Calculated properties

InAlN2 (P3m1); PBEsol (remark: doubtful); mean electronic relative permittivity 6.413; long-wavelength refractive index (mean over directions) 2.532
CsKHCl (No. 99), +2.4% uniaxial strain along [001]; LDA; mean electronic relative permittivity 2.666; long-wavelength refractive index (mean over directions) 1.633; birefringence (extraordinary less ordinary index) -0.049
NaCl-type BaS, on the lattice of BaSe; PBEsol; mean electronic relative permittivity 4.814; long-wavelength refractive index (mean over directions) 2.194; birefringence (extraordinary less ordinary index) 0.000 [observed: unstrained BaS (Fm-3m): refractive index 2.16 (at 590 nm); unstrained BaS (rock-salt, Fm-3m): electronic permittivity 4.64]
GaP, on the lattice of AlP; PBE; mean electronic relative permittivity 10.65; long-wavelength refractive index (mean over directions) 3.263; birefringence (extraordinary less ordinary index) 0.000 [observed: unstrained GaP (F-43m): electronic permittivity 9.075 (single crystal), refractive index 3.3 (300 K)]
ScInN2 (No. 164), +2.4% uniaxial strain along [0001]; PBE (remark: doubtful); mean electronic relative permittivity 10.56; long-wavelength refractive index (mean over directions) 3.250
ScGaN2 (No. 166); PBE+D2; mean electronic relative permittivity 9.043
A-type La2O3, -1.5% biaxial strain in the (11-20) plane; r²SCAN; mean electronic relative permittivity 4.518; long-wavelength refractive index (mean over directions) 2.126 [observed: unstrained La2O3 (P-3m1): electronic permittivity 4 (from refractive index squared), refractive index 2]
Cs2TeBr6 (Fm-3m), on the lattice of Cs2TeI6; PBEsol; mean electronic relative permittivity 3.324; long-wavelength refractive index (mean over directions) 1.823; birefringence (extraordinary less ordinary index) 0.000
GaAl2PAs2 (P3m1), +1.5% uniaxial strain along [0001], other dimensions held; PBE (remark: doubtful); mean electronic relative permittivity 10.43; long-wavelength refractive index (mean over directions) 3.229
AlAs, at 3 GPa; LDA; mean electronic relative permittivity 9.366 [observed: AlAs (F-43m) at ambient pressure: electronic permittivity 8.5]
CaFCl (P63/mmc), +2% biaxial strain in the (11-20) plane; RPBE; mean electronic relative permittivity 2.845; long-wavelength refractive index (mean over directions) 1.687 [observed: unstrained CaFCl (P4/nmm): refractive index 1.635 (at 589 nm, along c)]
BeCdSi2P4 (No. 82), at 12 GPa; PBE (remark: doubtful); mean electronic relative permittivity 10.66; long-wavelength refractive index (mean over directions) 3.265
zinc-blende GeC (F-43m), +3% biaxial strain in the (001) plane; PBEsol; mean electronic relative permittivity 8.296; long-wavelength refractive index (mean over directions) 2.880; birefringence (extraordinary less ordinary index) -0.077
SnO2 (P63mc), +1.5% biaxial strain in the (0001) plane; PBE+D3(BJ) (remark: doubtful); mean electronic relative permittivity 4.482 [observed: unstrained SnO2 (rutile, P42/mnm): electronic permittivity 3.92 (low temperature)]
PbSiO3 (No. 221), +0.8% biaxial strain in the (111) plane; PBE+D3(BJ); mean electronic relative permittivity 5.889; long-wavelength refractive index (mean over directions) 2.427; birefringence (extraordinary less ordinary index) 0.001 [observed: unstrained PbSiO3 (alamosite, P2/c): size of the birefringence 0.021 (single crystal, at 589 nm); unstrained PbSiO3 (monoclinic): refractive index 1.961 (at 589 nm, single value)]
TiGeO4 (No. 65); PBEsol (remark: doubtful); mean electronic relative permittivity 5.978; long-wavelength refractive index (mean over directions) 2.445